Computed values

formula & symmetry & system & theory & remark & result & experiment \\
\hline
HfS6Sn2 & - & 2D slab, at the lattice parameters of Sn2PtS6 & DFT-HSE06 & - & ionization potential 7.3 eV & - \\
Na2PSe4Tl & I-42m, #121 & - & SevenNet-l3i5 (machine-learned potential) & without LO-TO splitting & highest phonon wavenumber at q = 0 (without LO–TO splitting) 386 cm⁻¹ & - \\
A15 SnTa3 & - & - & DFT-r2SCAN & - & cell volume per atom 19 Å³ per atom & volume 18.36 Å³/atom (diffraction) \\
Ba2Bi2Cd & Cmc21, #36 & - & DFT-HSE06 & - & calculated lowest direct bandgap 0.480 eV & - \\
AlGa2N3 & P3m1, #156 & +2% isotropic strain within the (0001) plane & DFT-HSE06 & - & out-of-plane strain normal to (0001) -1.015 % & - \\
CoIn2Sc3 & P4/mmm, #123 & under 15 GPa pressure & DFT-PBEsol & - & volume strain ε_V -12.29 % & - \\
chalcopyrite silver aluminum selenide & - & +0.5% uniaxial strain parallel to [001] & MACE-MPA-0 (machine-learned potential) & - & strain-induced change in total energy 0.048 meV/atom; uniaxial tensile stress (negative in compression) 0.121 GPa & - \\
Au3Nb2 & I4/mmm, #139 & - & DFT-r2SCAN & - & electronic DOS in a window of about ±0.2 eV centered on the Fermi energy 0.648 states/eV per atom & - \\
ClRhTe & C2/m, #12 & applied [001]–[010] shear of +2.4% & r2SCAN+rVV10 & doubtful & electron band mass 0.46 m₀ & - \\
LiCuZnHfS4 & P222 & -1% uniaxial strain along [010] & TPSS & - & hole eff. mass (directional harmonic avg.) 1.472 m₀ & - \\
C7H7NO3S & P-1, #2 & - & DFT (LDA) & - & calculated lowest direct bandgap 1.617 eV & - \\
Au8In & I4/mmm, #139 & - & DFT-r2SCAN & - & cell volume per atom 18 Å³ per atom & - \\
scandium(III) sulfide (Sc2S3) & Fddd, #70 & under 1.5 GPa pressure & DFT-HSE06 & - & calculated lowest direct bandgap 1.941 eV; hole eff. mass (directional harmonic avg.) 0.445 m₀ & Sc2S3 (Fddd) at ambient pressure: band gap 2.8 eV \\
Ba4Hf3O11Ti & P4mm, #99 & - & MACE-MPA-0 (machine-learned potential) & - & softest optical mode frequency at q = 0 (negative if unstable) 78.38 cm⁻¹ & - \\
BaSb2Zn & P4/nmm, #129 & under biaxial strain of +2.4% in the (001) plane, other dimensions fixed & DFT-r2SCAN & - & strain-induced change in total energy 11.41 meV/atom; mean in-plane stress σ_∥ (positive = tensile) 2.377 GPa & - \\
Al2Ga5N7 & Imm2, #44 & Imm2 site ordering, fraction of unlike pairs = 43% & DFT-r2SCAN & - & E_f -1.0 eV/atom & - \\
Co2MoNbRu2 & Cm, #8 & -1.5% isotropic strain within the (001) plane & SevenNet-l3i5 (machine-learned potential) & - & cell volume per atom 14 Å³ per atom & - \\
cubic perovskite barium zirconate & - & -3% isotropic strain within the (110) plane & DFT (LDA) & - & electron band mass 0.46 m₀ & - \\
SSe3 & C2, #5 & C2 site ordering, fraction of unlike pairs = 0% & B1WC & doubtful: it includes the strain energy of another functional's geometry & relative energy vs. P1 ordering -12.22 meV/atom & - \\
PbRb2Te2 & Ibam, #72 & - & HSE12 & - & calculated lowest direct bandgap 2.155 eV & - \\
Ni5Pt & P-62m, #189 & - & PBEsol+DMFT & - & largest screened d-shell local moment in the paramagnetic phase 0.382 μB; largest instantaneous d-shell magnetic moment 1.051 μB; ratio of the quasiparticle effective mass to the band mass 2.174 & - \\
Be4FeGe & F-43m & - & DFT-r2SCAN & - & G_H 97.83 GPa; Hill-averaged Young's modulus 243.5 GPa; C11 362.1 GPa; C12 57.37 GPa; C44 72.16 GPa; Hill-averaged Poisson ratio 0.245 & - \\
CaGaPbPt2 & P4/nmm, #129 & -1.6% isotropic strain within the (001) plane & DFT-r2SCAN & - & lattice parameter along the a axis 4.151 Å; c 12.13 Å; ρ_calc 11.24 g cm⁻³; nearest-neighbor distance averaged over all atoms 2.748 Å; min. Ga–1NN distance 2.544 Å; longest Ga–X distance (X = first-shell neighbor) 2.544 Å & - \\
CuGa2Hf & Cmcm, #63 & under 8 GPa pressure & DFT-r2SCAN & - & lattice parameter along the a axis 3.921 Å; length of lattice vector b 9.668 Å; c 6.249 Å; ρ_calc 10.70 g cm⁻³; nearest-neighbor distance averaged over all atoms 2.539 Å; min. Ga–1NN distance 2.464 Å & - \\
Ca4Zr3O10 & I4/mmm & - & rigid-ion Morse (force field) & - & cell volume per atom 14 Å³ per atom & - \\
BiHg3I3 & Pm, #6 & uniaxial strain ∥ [010]: -4.5%, transverse dimensions constant & DFT-PBEsol & - & reflectivity at 589 nm 35.52 %; refractive index n (λ = 589 nm) 3.198; absorption index k at 589 nm 1.488; refractive index n (λ = 193 nm) 1.419; absorption index k at 193 nm 1.741 & - \\
BaO8P2Pb2 & R3m, #160 & - & SevenNet-l3i5+D3(BJ) (machine-learned potential) & without LO-TO splitting & highest phonon wavenumber at q = 0 (without LO–TO splitting) 1039 cm⁻¹ & - \\
La2Zn2Cu & C2/m & - & PET-MAD-S 1.6 (machine-learned potential) & doubtful: it relaxed to a cell whose proportions differ from the given one's by over 8% & E_f -0.3 eV/atom & - \\
Ag5Sn2 & P-1 & -1.6% biaxial strain in the (010) plane & DFT-r2SCAN & - & longest Ag–X distance (X = first-shell neighbor) 3.204 Å; out-of-plane strain normal to (010) 2.604 % & - \\
ordered ScIn0.5Ga0.5O3 & R3, #146 & - & DFT-PBEsol & - & cell volume per atom 11 Å³ per atom & - \\
AgIn2Zn & R-3m, #166 & - & v2-sregTM & - & electronic DOS in a window of about ±0.2 eV centered on the Fermi energy 0.335 states/eV per atom & - \\
AlB5N4P2 & R3, #146 & -1% isotropic strain within the (0001) plane & DFT-r2SCAN & - & cell volume per atom 9 Å³ per atom & - \\